Calculations on Al7InN8 [Cmmm] with DFT-r2SCAN yield a V/N of 8.8 A^3/atom.

With PET-OMat-S (machine-learned potential), we obtain for Hf3ZrO8 [P-4m2] (-0.75% biaxial strain in the (100) plane) a V/N of 11.2 A^3/atom.

With SevenNet-0 (machine-learned potential), we obtain for rhombohedral TiTaCSi [No. 160] a V/N of 13.4 A^3/atom.

Calculations on trigonal zinc silicon nitride [No. 156] with PBE+D3 yield a V/N of 10.6 A^3/atom.

With DFT-PBE, we obtain for orthorhombic Ga2Sb3P3As2 [No. 44] a V/N of 26.1 A^3/atom.

Calculations on defect chalcopyrite HgGa2S4 [I-4] with DFT-PBEsol yield a V/N of 22.2 A^3/atom. As measured, it has a volume of 22.21 Å³/atom (diffraction).

Calculations on hexagonal Ba3BPO7 [No. 186] (-0.75% [0001] uniaxial strain) with DFT-r2SCAN yield a V/N of 16.1 A^3/atom.

Calculations on 2H-tungsten disulfide (-2.25% [11-20] uniaxial strain) with SevenNet-l3i5+D3(BJ) (machine-learned potential) yield a V/N of 17.4 A^3/atom. As measured, unstrained WS2 (P63/mmc) has a volume of 17.68 Å³/atom (diffraction).

Calculations on trigonal CdGeNBi [No. 156] with DFT-PBE yield a V/N of 24.1 A^3/atom.

With PET-OMat-S (machine-learned potential), we obtain for cubic Pt7Li [No. 225] a V/N of 15.1 A^3/atom. Experiment gives it a volume of 14.41 Å³/atom (diffraction).

Calculations on trigonal InAl2N3 [No. 156] with MACE-MPA-0 (machine-learned potential) yield a V/N of 12.2 A^3/atom.

With PET-MAD-S 1.6 (machine-learned potential), we obtain for TaIrCo2 [P4/mmm] (at 10 GPa) a V/N of 12.4 A^3/atom.